Compound	Symmetry	Case	Functional	Remark	Result	experimental value
CsK3Zn2Se4	Cm, #8	-	PET-MAD-S 1.6 (machine-learned potential)	-	bulk modulus K 22 GPa	-
CrTiAs2	P-3m1, #164	lattice parameters set to CrHfAs2 values	LDA	-	net magnetic moment μ 0.00 μ_B/atom	-
CaMn2P2	P-3m1	-	HSE06	doubtful: it relaxed to a cell whose proportions differ from the given one's by over 8%	volume per atom 21.1 Å^3/atom	-
MgPd5	Cmmm	at 3 GPa	PBEsol	without LO-TO splitting	maximum zone-center phonon frequency (no LO-TO splitting) 281 cm^-1	-
MgZnO2	R3m	+2% biaxial strain in the (0001) plane, other dimensions held	HSE06@PBE	-	calculated energy band gap 3.33 eV	MgZnO2 (alloy, P63mc): band gap 4.5 eV (film)
InAl5P6	C222, #21	-	PET-OMat-S+D3(BJ) (machine-learned potential)	-	bulk modulus K 83 GPa	-
B4PAsSb2	R3m, #160	-	r2SCAN	without LO-TO splitting	maximum zone-center phonon frequency (no LO-TO splitting) 759 cm^-1	-
MnNi5	P4/mmm, #123	-	MACE-MPA-0 (machine-learned potential)	not the ground state	volume per atom 11.2 Å^3/atom	-
In3BN2P2	P-4m2, #115	biaxially strained by +0.75% in the (001) plane	r2SCAN	-	lowest q = 0 optical phonon frequency ν_opt (minus sign if imaginary) 74.11 cm^-1	-
Ti6GaSb	Pm-3, #200	-	PBEsol	-	bulk modulus K 127 GPa	-
Li2Pb2S3	C2/m, #12	-	PBEsol	doubtful	one-third of the trace of the high-frequency dielectric tensor 8.750; isotropically averaged refractive index n(λ → ∞) 2.958	-
FeSi	Pm-3m, #221	biaxially strained by +2% in the (110) plane	LDA	doubtful	average vF 1.644 10⁵ m/s	-